First-principles data

crystal, symmetry, system, method, remark, result, experimental value
V3Se, "I-42m, No. 121", -, r²SCAN+D3(BJ)-ATM, -, density of states within about 0.4 eV of the Fermi energy 0.835 states/eV per atom, -
GaLiPdBa, "R3m, No. 160", -, LDA, -, density of states within about 0.2 eV of the Fermi energy 0.760 states/eV per atom; ⟨v_F⟩ 3.321 10⁵ m/s, -
Pb2HfS4, Pbam, -, PET-OMAD-S (machine-learned potential), -, minimum optical phonon frequency ω_min at the Γ point (imaginary modes negative) 29.93 cm⁻¹, -
α-RuI3, "R-3, No. 148", -, vdW-DF-cx, -, ΔH_f -0.54 eV atom⁻¹, RuI3 (phase not stated): formation enthalpy -65.7 kJ/mol (298 K)
Nb6Ti2Zr, "C2/m, No. 12", -, PET-OMat-S (machine-learned potential), -, cell volume per atom 18.5 Å³ per atom, -
C6H6In2F2O4, "P-1, No. 2", -, r²SCAN+D3(BJ)-ATM, -, m_e* 0.98 m0, -
ZnCa2O3, "P-3m1, No. 164", -, LDA, -, calculated minimum vertical band gap 3.251 eV, -
Pt3GdGe, "P4mm, No. 99", at the lattice parameters of ScPt3Ge, PBEsol, -, v_t (polycrystal) 2.105 km s⁻¹; Debye temperature from elastic constants 268.1 K, -
AlInP2, "P3m1, No. 156", -, evGW0@r²SCAN, -, calculated minimum vertical band gap 2.647 eV, "Al0.5In0.5P (alloy, F-43m): smallest direct gap 2.69 eV (film, 5 K)"
Sn2NiPd4Au, "Amm2, No. 38", -, PBEsol, -, ΔH_f -0.37 eV atom⁻¹, -
CuAg2F4, "Cmce, No. 64", "biaxial ε_∥ = -0.5%, (001) plane", PBEsol, doubtful, m_e* 8.87 m0, -
V5Ge, "P-62m, No. 189", at the lattice parameters of Ti5Ge, HSE06, -, density of states within about 0.2 eV of the Fermi energy 1.012 states/eV per atom, -
Cd3Zn2Te5, Cm, +1.6% biaxial strain in the (100) plane, bond-order (force field), -, cell volume per atom 31.8 Å³ per atom, -
Tl2MgP2, "P63/mmc, No. 194", -, r2SCAN, -, volumetric mass density 6.809 g/cm^3; average distance from each atom to its closest neighbor 2.707 angstrom; cell length a 4.024 angstrom; cell length c 17.22 angstrom; mean distance between the thallium site and the 4 closest atoms 2.746 angstrom, -
Zr6SiSb2, P-62m, -, r2SCAN, -, cell volume per atom 21.7 Å³ per atom, -
LiRb2AsF6, "Fm-3m, No. 225", -, DD-RSH-CAM, -, calculated minimum vertical band gap 8.882 eV, -
HfSc2Ba3O9, "P-3m1, No. 164", -, SevenNet-0 (machine-learned potential), -, second-order elastic constant C44 68.54 GPa; ν_VRH 0.285; polycrystalline longitudinal elastic wave velocity v_l 5.791 km s⁻¹; v_t (polycrystal) 3.178 km s⁻¹; Debye temperature from elastic constants 428.1 K, -
SnIr, "P21/c, No. 14", -, PBEsol, -, ΔH_f -0.08 eV atom⁻¹, -
NiAuO2, "C2/c, No. 15", -, CHGNet 0.3.0 (machine-learned potential), -, minimum optical phonon frequency ω_min at the Γ point (imaginary modes negative) -301.7 cm⁻¹, -
Pt2TiS2Se4, "P3m1, No. 156", -, HSEsol, -, calculated minimum vertical band gap 0.473 eV, -
InPd2Zr, "Fm-3m, No. 225", -, SevenNet-l3i5 (machine-learned potential), -, cell volume per atom 18.3 Å³ per atom, -
KCsSeF6, "P312, No. 149", -, DD-RSH-CAM, -, calculated minimum vertical band gap 8.981 eV; median optical transition energy 15.39 eV, -
Y2Ba2O4IBr, "P4mm, No. 99", -, SevenNet-0 (machine-learned potential), -, cell volume per atom 23.9 Å³ per atom, -
Zr7Te, "Fm-3m, No. 225", -, RPA@r²SCAN, -, ΔH_f -0.19 eV atom⁻¹, -
COSe, "R3m, No. 160", -, LDA, -, cell volume per atom 19.8 Å³ per atom, -
InAg2SbSe4, "I-4m2, No. 119", -, vdW-DF2, -, calculated energy gap 0.00 eV, -
SnSbSe2, "P21/m, No. 11", -, HSE06, doubtful: it includes the strain energy of another functional's geometry, ΔH_f -0.23 eV atom⁻¹, -
Al2Ga6Se5S3, "P3m1, No. 156", under an applied pressure of 4 GPa, SOGGA, -, calculated energy gap 0.69 eV, -
Pt2Co5, "C2/m, No. 12", -, PBEsol, -, mean distance between the platinum site and the 12 closest atoms 2.575 angstrom, -
tetragonal CHN, -, -, HSE06+D3, -, m_e* 0.99 m0, -
Al2PAs, R3m, -, LDA, -, cell volume per atom 21.2 Å³ per atom, -
Zn3Pd12Cr, "P4/mmm, No. 123", -, PBEsol+DMFT, -, largest lasting magnetic moment of any d shell in the paramagnetic regime 4.115 μ_B; maximum short-time (τ = 0) d-shell moment 4.234 μ_B, -